DFT results

According to DFT-PBEsol, HfGe₇N₈O₄ (space group Imm2) (remark: doubtful: the gap is so narrow that the bands may be crossed or inverted) has a theoretical smallest direct gap of 0.057 eV.
According to MACE-MPA-0 (machine-learned potential), Pu₂O₂Se (space group P3̄m1) (remark: without LO-TO splitting) has a top optical phonon of 354 cm⁻¹.
According to vdW-DF-C09, C₃H₃BrO₂ (space group Cmc2₁) (external pressure of 2 GPa) has a hole mass (harmonic mean over directions) of 4.103 m_e.
According to AM05, VAu intermetallic (space group P4/mmm) has a density of states within about 0.2 eV of the Fermi level of 1.322 states/eV per atom and a mean Fermi velocity of 3.342 10⁵ m/s.
At the GW (G0W0@r²SCAN) level, ordered Hf₀.₂₅Zr₀.₅Ti₀.₂₅O₂ (space group C222) (under biaxial strain of -1.5% in the (010) plane) shows a theoretical band gap of 5.18 eV.
At the GW (G0W0@PBE) level, AlBN₂ (space group P3m1) (under biaxial strain of +1.5% in the (0001) plane) shows a theoretical smallest direct gap of 6.409 eV.
At the DFT-HSE06 level, lead tin sulfide (PbSn₂S₃) (space group P3̄m1) shows a volume of 25.2 Å³ per atom.
At the DFT-PBEsol level, CuAu-ordered copper indium sulfide (space group P4̄m2) shows a shear modulus (Hill average) of 26.38 GPa, a Young's modulus (Hill average) of 70.97 GPa, an elastic constant C11 of 124.2 GPa, an elastic constant C12 of 41.66 GPa, an elastic constant C13 of 64.95 GPa and an elastic constant C33 of 96.63 GPa.
At the DFT-r2SCAN level, In₂CaSiO₆ (space group Cc) shows a volume of 13.1 Å³ per atom.
At the PET-OMat-S (machine-learned potential) level, Sc₂PdNi₃Al₂ intermetallic (space group P3m1) shows a volume of 15.3 Å³ per atom.
At the DFT-PBEsol level, manganese boride (Mn₂B₃) (space group Cmcm) (magnetic ordering: ferromagnetic) shows a lowest optical phonon at the zone centre (negative if imaginary) of 144.0 cm⁻¹.
At the AM05 level, Nb₂Fe₂In intermetallic (space group P4/mbm) shows a theoretical band gap of 0.00 eV.
According to sX-LDA, C₅H₇I₂N₅ (space group Pnma) has a theoretical band gap of 2.60 eV.
At the DFT-PBEsol level, V6CuTeSe (space group P-6) shows an energy of formation of -0.04 eV per atom.
According to vdW-DF, 2H AlCu₃ martensite has a density of states within about 0.2 eV of the Fermi level of 0.310 states/eV per atom.
At the DFT-PBEsol level, strontium chromium fluoride (Sr₂CrF₆) (space group Cmce) shows an energy of formation of -3.35 eV per atom.
At the mTASK level, KSbF₄ (space group C2) (remark: doubtful) shows a hole mass (harmonic mean over directions) of 4.705 m_e.
At the DFT (LDA) level, C₃H₉ClSn (space group P2₁/m) (remark: doubtful) shows a hole mass (harmonic mean over directions) of 3.329 m_e.
At the DFT-PBEsol level, tantalum nitride (Ta₄N₅) (space group I4/m) (under biaxial strain of -3% in the (100) plane) shows a density of states within about 0.2 eV of the Fermi level of 0.174 states/eV per atom, an energy relative to the unstrained cell of 51.32 meV/atom and a mean in-plane stress, positive in tension of -25.73 GPa.
At the DFT-r2SCAN level, iron indium tin oxide (FeIn₂SnO₆) (space group R3̄) (alternating spin-up and spin-down (0001) planes) (remark: doubtful: the cell isn't fully relaxed) shows a volume of 12.4 Å³ per atom.
According to PET-OMat-S (machine-learned potential), Ti₂Nb₃Ru₅ intermetallic (space group P4/mmm) has an energy of formation of -0.40 eV per atom.
According to DFT-HSE06, GeSc2Te4 (space group I-4m2) has a theoretical band gap of 0.78 eV.
At the MACE-MPA-0 (machine-learned potential) level, Mn2Ir4GaAl (space group P4/mmm) shows a lowest optical phonon at the zone centre (negative if imaginary) of 83.83 cm⁻¹.
At the r²SCAN+rVV10 level, tin molybdenum selenide (SnMoSe₄) (space group C2/m) shows a volume of 23.8 Å³ per atom.
At the DFT-r2SCAN level, Co₂MnNi₆ intermetallic (space group C2/m) shows a net moment of 1.27 μB per atom.
At the DFT-r2SCAN level, nickel oxide (Ni₃O₂) (space group Cmcm) shows a net moment of 0.76 μB per atom.
At the DFT-HSE06 level, Fe₄CoPd₂Ni intermetallic (space group I4/mmm) (under biaxial strain of -1.2% in the (001) plane) shows a density of states within about 0.2 eV of the Fermi level of 0.357 states/eV per atom, a spin polarisation near the Fermi level of -43.14 % and a largest spin moment on one atom of 3.243 μB.
According to DFT-HSE06, ordered Hg₀.₁₂₅Cd₀.₃₇₅Zn₀.₅Te (space group R3m) ([0001]–[11̄00] shear strain: +3.6%) has a theoretical band gap of 1.32 eV.
According to r²SCAN+D3(BJ), YOBr (yttrium oxybromide) (space group P4/nmm) has a volume of 20.1 Å³ per atom.
According to PBEsol+SOC, Hg2CuTi-type CoMn₂Ge (remark: doubtful) has a net moment of 0.75 μB per atom. In experiments on CoMn2Ge (F-43m), the saturation moment per atom is 0.7475 μB (polycrystal, 5 K, SQUID).
At the DFT-PBEsol level, InGaAl2N3P (space group Imm2) shows an energy relative to the Cm order of 6.162 meV/atom.
According to HSE12, C10H2I2O2S2 (space group P21/c) has a theoretical smallest direct gap of 1.992 eV and a hole mass (harmonic mean over directions) of 1.278 m_e.